Computed values

| Formula | Symmetry | System | observed | Theory | Remark | Result |
|---|---|---|---|---|---|---|
| monoclinic Dy2O3 | C2/m | - | Dy2O3 (Ia-3): band gap 4.9 eV (optical edge), band gap 5.0 eV | HSE06 | 4f levels left out | calculated minimum vertical gap between the valence and conduction bands 5.76 eV; calculated band-gap energy (incl. SOC) 5.54 eV |
| BiAsSe2S | R3m | - | - | HSE06 with spin-orbit coupling | - | fraction of the CBM spin texture along a single axis (HSE06) 50 %; spin splitting at the bottom of the conduction band with the HSE06 hybrid functional 102 meV; HSE06+SOC band gap 0.32 eV; fraction of the valence-band-edge spin texture along a single axis (HSE06) 50 %; HSE06 spin splitting at the valence band maximum 120 meV; HSE06 linear spin-splitting constant α_VBM 1.87 eV Å |
| CaAuTiNbO6 | R3 | - | - | r2SCAN | - | modulus of rigidity (G) 38 GPa; Young's modulus of elasticity 106 GPa |
| Ta3Ru2 | P4/nmm | - | - | r2SCAN | the magnetic order is undecided | highest magnetic moment on any atom 0.41 μB; μ0M 0.05 T; magnitude of the spin polarization at the Fermi level 37 %; FM stabilisation energy against the most favourable competing order 1 meV per magnetic atom |
| Ga4Bi3As | I-42m | (110) surface | - | r2SCAN | - | surface energy per unit area 0.45 J m⁻² |
| CuAg2Zn3 | P4/mmm | - | - | PBEsol | - | volume 14.2 Å3/atom |
| GaNbO4 | P2/c | - | - | HSE06 | - | total magnetic moment per atom 0.00 μ_B/atom |
| Be2GeCN4 | I-4 | - | - | r2SCAN | - | density 4.32 g/cc; energy above the lowest-energy combination of other phases 167 meV/atom; cohesive energy (E_coh) 5.29 eV atom⁻¹ |